With r2SCAN, we obtain for scheelite-type LuVO4 in I41/a (+1.6% biaxial strain in the (001) plane) a calculated lowest direct bandgap of 2.877 eV. Experimentally, unstrained LuVO4 (I41/amd) has a band gap of 3.87 eV (luminescence excitation spectra).

Calculations on InGa3Al4Se8 in P3m1 with r2SCAN+D3(BJ) yield a calculated lowest direct bandgap of 1.696 eV.

Calculations on MgPb3TeS2Se in P1 (pressure: 1 GPa) with HSE06 yield a calculated lowest direct bandgap of 1.591 eV and a directionally averaged hole effective mass (harmonic mean) of 0.259 mₑ.

Calculations on Sr2Ca2MgCdP4 in Cm with HSE06 yield a calculated lowest direct bandgap of 2.099 eV.

Calculations on La2O3 in Pnma (under biaxial strain of +0.5% in the (100) plane) with HSE06 yield a calculated lowest direct bandgap of 4.110 eV. As measured, La2O3 (C-form, Ia-3) has an optical gap of 5.6 eV (film, onset of strong absorption, UV absorption edge).

With CAM-B3LYP, we obtain for Y2SSe2 in C2/m a calculated lowest direct bandgap of 5.489 eV.

With optB86b-vdW, we obtain for Cd6S5Te in R3 a calculated lowest direct bandgap of 0.815 eV.

Calculations on LaScRh2Te2 in P-4m2 with HSE06 yield a calculated lowest direct bandgap of 1.087 eV.

Calculations on Fr2AsOF5 in I4mm with r2SCAN+D4 yield a calculated lowest direct bandgap of 4.091 eV.

With HSE06+D3(BJ), we obtain for ordered SnS1.5Se0.5 in C2/m (+2% biaxial strain in (001), no Poisson relaxation) a calculated lowest direct bandgap of 1.719 eV.

Calculations on LiNbO2 in P63/mmc (uniaxially strained by -3% along [1-100]) with mTASK yield a calculated lowest direct bandgap of 1.878 eV.

Calculations on TiPt2SSe5 in P3m1 with HSE06+D3(BJ) (remark: doubtful) yield a calculated lowest direct bandgap of 0.528 eV.

With HSE06, we obtain for AgInSe2 in R-3m (remark: doubtful) a calculated lowest direct bandgap of 0.368 eV. Measurements on AgInSe2 (chalcopyrite, I-42d) find a band gap of 1.24 eV (300 K).

With M06, we obtain for Cs4Au2AsP in Amm2 (uniaxially strained by -2.4% along [100]) a calculated lowest direct bandgap of 2.111 eV.

With BEEF-vdW, we obtain for HgCd2SSe2 in Imm2 (remark: doubtful: the gap is so narrow that the bands may be crossed or inverted) a calculated lowest direct bandgap of 0.115 eV.

Calculations on ZrMo3S8 in Imm2 with GFN1-xTB (tight binding) (remark: doubtful: it relaxed to a cell whose proportions differ from the given one's by over 8%) yield a calculated lowest direct bandgap of 0.181 eV.

With LDA, we obtain for Bi2Se2Te in R3m (+3% biaxial strain in (0001), no Poisson relaxation) a calculated lowest direct bandgap of 0.379 eV. Measurements on unstrained Bi2Se2Te (alloy, R-3m) find a band gap of 0.25 eV (ARPES at 10-80 K).

Calculations on B-V2O5 in C2/c with evGW0@r2SCAN yield a calculated lowest direct bandgap of 2.905 eV. In experiments on V2O5 (Pmmn), the smallest direct gap is 2.3 eV (powder, diffuse reflectance).

Calculations on TeAsI in P21/m (+2.4% biaxial strain in (100), no Poisson relaxation) with evGW@r2SCAN yield a calculated lowest direct bandgap of 1.515 eV.

Calculations on PbCd3S4 in Pm (+2.25% biaxial strain in (001), no Poisson relaxation) with LC-ωPBE yield a calculated lowest direct bandgap of 7.178 eV.

With PBEsol, we obtain for Na2SeO4 in Cmcm (uniaxially strained by -0.75% along [010]) a calculated lowest direct bandgap of 3.492 eV.

With HSEsol, we obtain for C7H8N4Te in P21 (pressure: 3 GPa) a calculated lowest direct bandgap of 1.881 eV.

With evGW@r2SCAN, we obtain for AlGa3S4Br4 in Cm (on the lattice of AlGa3S4I4) a calculated lowest direct bandgap of 5.343 eV.

With PBE0, we obtain for Cs3Na3Bi2 in P3m1 a calculated lowest direct bandgap of 0.784 eV.